L21 TaCo₂Al, ε_biax = +0.5% in the (001) plane by PBEsol (remark: doubtful: the smearing may have much effect on the result) -> magnetic moment per atom 0.49 μ_B/atom [measured: unstrained TaCo2Al (Fm-3m): saturation moment per atom 0.375 μB]
Lu₂TiNbO₇ (Cm) by r2SCAN -> magnetic moment per atom 0.09 μ_B/atom
VW₃Se₅Te₃ (P3m1) by r2SCAN+rVV10 -> magnetic moment per atom 0.11 μ_B/atom
Fe₃In (Pm-3n) by LDA -> magnetic moment per atom 1.76 μ_B/atom
WCrSi4C6 (P3m1), +2.4% biaxial strain in the (0001) plane by r2SCAN -> magnetic moment per atom 0.18 μ_B/atom
Mo₆MnFeAl₄C₄ (Cm), +1.6% axial strain in the [010] direction by r2SCAN -> magnetic moment per atom 0.18 μ_B/atom
thortveitite-type copper(II) pyroarsenate, +1.6% [001] uniaxial strain, lateral dimensions fixed by PBEsol -> magnetic moment per atom 0.16 μ_B/atom
HfTiAu₂ (C2/m) by HSE06 -> magnetic moment per atom 0.41 μ_B/atom
CsMnCoCl₆ (P312) by r2SCAN (remark: doubtful: the run may have ended in a false, metastable or unconverged electronic or spin state) -> magnetic moment per atom 0.93 μ_B/atom
Fe7Co5PtNi (P4mm) by revTPSS -> magnetic moment per atom 2.15 μ_B/atom
PrBr3 (Cmcm) by HSE06+D3(BJ) -> magnetic moment per atom 0.50 μ_B/atom
Fe₁₄CoCd (Cmmm) by mBEEF -> magnetic moment per atom 2.44 μ_B/atom
Fe6Sc2N (P4/mmm) by LDA -> magnetic moment per atom 1.04 μ_B/atom
Fe6PtPd (Fm-3m), +1.5% uniaxial strain along [001] by LDA -> magnetic moment per atom 1.90 μ_B/atom
Ce2O3 (P-3m1) by r2SCAN -> magnetic moment per atom 0.40 μ_B/atom
Mg₂GdNi₉ (R-3m) by PBEsol+U+SOC (remark: doubtful: the run may have ended in a false, metastable or unconverged electronic or spin state) -> magnetic moment per atom 0.73 μ_B/atom
TbPtC₂ (Amm2), +1% axial strain in the [100] direction by mBEEF (remark: doubtful: the run may have ended in a false, metastable or unconverged electronic or spin state) -> magnetic moment per atom 1.46 μ_B/atom
Ti₂CrIr₂NiIn₂ (P-4m2) by PBEsol+SOC -> magnetic moment per atom 0.15 μ_B/atom
MnFePtCo (Imm2), -2.4% axial strain in the [100] direction by HSE06 (remark: doubtful: it relaxed to a cell whose proportions differ from the given one's by over 8%) -> magnetic moment per atom 0.00 μ_B/atom
Cd₄MnPd₅ (P4/mmm), collinear AFM, moments changing sign from one (110) plane to the next by r2SCAN -> magnetic moment per atom 0.00 μ_B/atom
Cs₂Eu₂AsSb (P4mm) by r2SCAN -> magnetic moment per atom 2.33 μ_B/atom
EuPd₅ (P6/mmm), at the lattice parameters of EuNi₅ by PBEsol+SOC -> magnetic moment per atom 1.08 μ_B/atom
VIr₄Co₃ (I4/mmm) by v2-sregTM (remark: doubtful) -> magnetic moment per atom 0.41 μ_B/atom
MnCu2Zn (P4/mmm), -0.5% biaxial strain in the (001) plane by HSE06 -> magnetic moment per atom 0.00 μ_B/atom
MgV2P2O10 (C2/m), -1% uniaxial strain along [010] by HSE06 -> magnetic moment per atom 0.13 μ_B/atom
Y₆Fe₄AgAu (I4/mmm) by HSEsol (remark: doubtful: it relaxed to a cell whose proportions differ from the given one's by over 8%) -> magnetic moment per atom 1.01 μ_B/atom
Mn₄Pd₄Ni (I4/mmm) by r2SCAN -> magnetic moment per atom 1.93 μ_B/atom
ZnV₂O₄ (R3m), ferromagnetic by vdW-DF2 -> magnetic moment per atom 0.57 μ_B/atom
D019 MoCo₃, -1% axial strain in the [1-100] direction by r2SCAN -> magnetic moment per atom 0.38 μ_B/atom
Co₂NiPd₃ (P3m1) by MGGAC -> magnetic moment per atom 0.94 μ_B/atom
MnRhCoAl (P-43m) by r2SCAN -> magnetic moment per atom 1.21 μ_B/atom
fct CoPt, ε_biax = -2.25% in the (001) plane by LDA -> magnetic moment per atom 1.01 μ_B/atom [measured: unstrained CoPt (P4/mmm): net moment 1.2 μB/atom]